Within r²SCAN+D3, ZrI2 (R-3) is found to have an atomic volume of 34 Å3/atom. In experiments on ZrI2 (P21/m), the volume is 31.61 Å³/atom (diffraction).
Within r²SCAN+rVV10, LiRhSe2 (P-3m1) is found to have an atomic volume of 18 Å3/atom.
Within DFT (r2SCAN), monoclinic NaBaBO3 (No. 12) is found to have a crystal density of 4.50 g cm⁻³ and an E_coh of 5.71 eV/atom.
Within DFT (r2SCAN), tetragonal BiSI (No. 87) is found to have an atomic volume of 46 Å3/atom. Experimentally, BiSI (Pnma) has a volume of 29.62 Å³/atom (diffraction).
hexagonal Na3La3SnGe2 (No. 189) was studied in DFT (r2SCAN), where its net magnetization equals 0.0 μ_B/atom.
Within DFT (PBE), hexagonal Dy3PtAl3Si2 (No. 189) (remark: 4f moments left out) is found to have a net magnetization of 0.0 μ_B/atom.
Within DFT (r2SCAN), hexagonal RbBaGdH6 (No. 174) is found to have a ΔEf of -0.6 eV/atom.
Within DFT (PBE), tetragonal Mg3UN4 (No. 139) is found to have an atomic volume of 12 Å3/atom.